Calculated properties

[r2SCAN] GeSiO4 [Fmmm], at 16 GPa: me* = 0.61 m₀
[HSE06@PBE] SiSn [R-3m]: calculated bandgap = 0.94 eV
[r2SCAN] pyrite iridium(IV) oxide: DOS within ~0.4 eV of EF = 0.620 states/eV per atom
[LDA] Al3As2Sb [Imm2], under +3.38% shear between [100] and [001]: calculated min. direct gap = 1.107 eV
[PBEsol] L10 NiFe [P4/mmm], ε_[001] = +0.8%, uniaxial: magnetization M = 1.57 μ_B/atom; vs experimental value: unstrained Fe0.5Ni0.5 (alloy, Fm-3m): saturation moment per atom 1.65 μB (magnetisation)
[r2SCAN] Y2Sc5N7 [R-3m], under biaxial strain of -2.25% in the (0001) plane: average volume per atom = 11.9 A^3/atom
[LDA] nickel monoboride [P63/mmc], in the RhB lattice: DOS within ~0.2 eV of EF = 0.649 states/eV per atom, mean Fermi velocity ⟨vF⟩ = 3.850 10⁵ m/s, largest atomic spin magnetic moment = 0.000 μ_B
[PBE] ordered Rb0.5Na1.5O [P-3m1], in the RbAg3O2 lattice: c11 = 11.03 GPa, c12 = 21.04 GPa, c13 = 5.93 GPa, c33 = -2.79 GPa, c44 = 4.18 GPa
[PBEsol] CaCu2S2 [I4/mmm]: average volume per atom = 16.1 A^3/atom
[PBE] TaNbAsP [Pc], under biaxial strain of +0.8% in the (010) plane: strain energy Es = 2.594 meV/atom, average in-plane stress (σxx + σyy)/2 (tensile > 0) = 3.214 GPa
[PBEsol] cubic GeTe [Fm-3m]: calculated min. direct gap = 0.356 eV
[PET-MAD-S 1.6 (machine-learned potential)] tantalum monophosphide [I41md], in the TaAs lattice: c44 = 91.12 GPa, Poisson's ratio (Voigt–Reuss–Hill average) = 0.257, longitudinal sound velocity vl (polycrystalline) = 5.258 km s⁻¹, transverse wave speed cT in a polycrystalline solid = 3.009 km s⁻¹, ΘD (elastic) = 384.6 K
[PET-OMat-S (machine-learned potential)] Pb2Si2CGe3 [Amm2]: average volume per atom = 23.9 A^3/atom
[r2SCAN] Ni2GeSi [Pmn21], -3.6% uniaxial strain along [100]: DOS within ~0.2 eV of EF = 0.319 states/eV per atom
[PET-MAD-S 1.6+D3(BJ) (machine-learned potential)] molybdenum(IV) telluride, sheet: lowest optical phonon frequency at Γ (imaginary shown as negative) = 108.7 cm^-1
[PBEsol] CuCdSe2 [R3m], in the CuZnSe2 lattice: calculated bandgap = 0.00 eV
[r2SCAN+rVV10] ReSTe [P-6m2], under 8 GPa pressure: DOS within ~0.2 eV of EF = 0.593 states/eV per atom, spin polarization near the Fermi level = 26.55 %, largest atomic spin magnetic moment = 0.679 μ_B
[PBE] ordered ZnS0.5Se0.5 [R3m], ε_[1-100] = +2.25%, uniaxial: calculated min. direct gap = 1.269 eV
[PET-OMat-S (machine-learned potential)] CuPd2AuSn2 [P-3m1]: average volume per atom = 17.6 A^3/atom
[r2SCAN] In2Sb4Te9, sheet: CBM depth below vacuum = 4.79 eV
[r2SCAN] In3Al2GaSe6, sheet, uniaxial strain of +2.25% parallel to the shortest primitive vector (remark: doubtful): CBM depth below vacuum = 4.50 eV
[r2SCAN+D3(BJ)] PaOBr3 [C2/m], +1.2% shear strain between [100] and [010] (remark: doubtful): mh* (harmonic average over directions) = 2.178 m₀
[PBEsol] Ni3Cu3Sn2 [Pm], under 10 GPa pressure: cell length a = 4.507 angstrom, b = 4.188 angstrom, lattice parameter c = 5.229 angstrom, volumetric mass density = 10.16 g cm⁻³, mean nearest-neighbour distance = 2.521 angstrom, shortest Sn–neighbor distance in the first coordination shell = 2.575 angstrom
[non-SCC DFTB+LJ (tight binding)] moly disulfide, sheet, ε = +1% along the shortest lattice translation, zero transverse strain: lowest optical phonon frequency at Γ (imaginary shown as negative) = 479.4 cm^-1
[LAK] WAl5 [P6322], ε_[0001] = +1.6%, uniaxial: average volume per atom = 15.3 A^3/atom
[PBEsol] Ge2SiC [P-4m2], under biaxial strain of -1% in the (001) plane: lattice strain Δd/d0 of the (001) planes = 0.729 %
[r2SCAN+D3(BJ)-ATM] LaSc2BiO6 [R3]: lowest optical phonon frequency at Γ (imaginary shown as negative) = 84.24 cm^-1
[PBEsol] Ta3SbO10 [Pmm2], -1.2% uniaxial strain along [001]: average volume per atom = 13.7 A^3/atom
[PBEsol] ordered NbAs0.25P0.75 [C2], under biaxial strain of -1% in the (010) plane: average volume per atom = 15.8 A^3/atom
[PBE] Li2TaNbO6 [R3], under biaxial strain of +1% in the (0001) plane: mh* (harmonic average over directions) = 1.991 m₀, strain energy Es = 1.190 meV/atom, average in-plane stress (σxx + σyy)/2 (tensile > 0) = 2.086 GPa
[MACE-MPA-0 (machine-learned potential)] TiSiC2 [P3m1], -0.8% biaxial strain in the (11-20) plane: average volume per atom = 11.6 A^3/atom
[RPBE] Zn4GeSiO8 [I-4] (remark: doubtful: it includes the strain energy of another functional's geometry): ΔEf = -1.64 eV/atom